DFT results

K4Ge3Si20 (Pm-3n) / r2SCAN meta-GGA / magnetic moment 0.00 μB/atom
Lu2Y2Ge3 (I213) / r2SCAN meta-GGA / modulus of elasticity in shear 49 GPa / Young's modulus of elasticity 120 GPa
FrLi2Al6Sb3Te6 (#115) / HSE06 hybrid DFT / calculated smallest direct gap 1.77 eV / calculated fundamental gap including spin–orbit effects 1.59 eV
BaPd2Sn (#59), (001) surface plane / r2SCAN meta-GGA / surface energy per unit area 0.47 J/m^2
HoOs2B2 (Fddd) / r2SCAN meta-GGA / heat of formation -0.55 eV per atom
CsRbZn8Sb2Te6O32 (#2) / r2SCAN meta-GGA / formation energy ΔEcp relative to the most competing phases 65 meV atom⁻¹
GaSi3C3N (#38) / r2SCAN meta-GGA / heat of formation -0.38 eV per atom
SrYZr8C3N7 (#10) / DFT (PBEsol) / compression modulus 226 GPa
HfPt5Al (#123), neutral Pt vacancy / r2SCAN with the RPA's correction / RPA-corrected platinum vacancy formation energy 1.76 eV
YWSbO6 (P2/c) / r2SCAN meta-GGA / density ρ 6.49 g cm⁻³ / formation energy ΔEcp relative to the most competing phases 6 meV atom⁻¹ / energy of cohesion 6.09 eV per atom
NaBi3O8 (Cmmm) / r2SCAN+rVV10 / density ρ 7.95 g cm⁻³ / formation energy ΔEcp relative to the most competing phases 105 meV atom⁻¹ / energy of cohesion 3.67 eV per atom / Fermi-level density of states 0.03 per eV per atom
Ba7Nb6O21 (R-3m) / r2SCAN meta-GGA / heat of formation -3.18 eV per atom
rock-salt PbTe (#225), (311) surface plane / r2SCAN meta-GGA / surface energy per unit area 0.30 J/m^2
CaHgF4 (#123) / r2SCAN+rVV10 / calculated smallest direct gap 3.04 eV
Sc3InO2 (Pmmn) / r2SCAN meta-GGA / density ρ 4.34 g cm⁻³ / formation energy ΔEcp relative to the most competing phases 74 meV atom⁻¹ / energy of cohesion 5.66 eV per atom / Fermi-level density of states 0.32 per eV per atom
CsRaBiTeO6 (#131) / r2SCAN meta-GGA / heat of formation -1.74 eV per atom
Na3C7H2 (P321) / r2SCAN+rVV10 / magnetic moment 0.00 μB/atom
Y2BiO3Cl3 (P21/m) / PBE0 / average volume per atom 20.3 Å³ per atom
Pt4Ge (#65) / r2SCAN meta-GGA / modulus of elasticity in shear 57 GPa / Young's modulus of elasticity 159 GPa
RbHf3N4 (#166) / r2SCAN meta-GGA / magnetic moment 0.00 μB/atom
AcWN3 (#76) / HSE06 hybrid DFT / heat of formation -1.00 eV per atom
Hf4ReOs3 (#229) / r2SCAN meta-GGA / modulus of elasticity in shear 122 GPa / Young's modulus of elasticity 311 GPa
Sc3CSe2 (#164) / r2SCAN meta-GGA / modulus of elasticity in shear 72 GPa / Young's modulus of elasticity 176 GPa
PaPdGa4Ge (P4/mmm) / r2SCAN meta-GGA / modulus of elasticity in shear 63 GPa / Young's modulus of elasticity 158 GPa
B6PoO12 (#148) / r2SCAN meta-GGA / density ρ 3.20 g cm⁻³ / formation energy ΔEcp relative to the most competing phases 133 meV atom⁻¹ / energy of cohesion 5.93 eV per atom
Sr3TiO5 (#130) / r2SCAN meta-GGA / density ρ 4.49 g cm⁻³ / formation energy ΔEcp relative to the most competing phases 41 meV atom⁻¹ / energy of cohesion 5.92 eV per atom
ZnSc5GaAl4O16 (#12) / r2SCAN meta-GGA / average volume per atom 10.5 Å³ per atom
BiScO3 (I4/m) / r2SCAN meta-GGA / average volume per atom 15.5 Å³ per atom [observed: BiScO3 (C2): volume 13.73 Å³/atom (diffraction)]
TiMo2Au (#129), (001) surface plane / r2SCAN meta-GGA (remark: on (001), next to Au) / r2SCAN E_act for surface dissociation of H2O (gas-phase initial state) 0.97 eV / dissociation barrier of adsorbed H2O (r2SCAN) 1.28 eV / DFT-r2SCAN transition-state energy for bond cleavage in H2O 0.97 eV / r²SCAN co-adsorption energy of adjacent H2O fragments 0.38 eV
Sm2IrB3 (#191), (10-12) surface plane / r2SCAN meta-GGA / work function φ 3.52 eV
Mg3Ga2P4 (#111) / r2SCAN meta-GGA / heat of formation -0.47 eV per atom
WSiO5 (P4/n) / r2SCAN+U+rVV10 / average volume per atom 11.6 Å³ per atom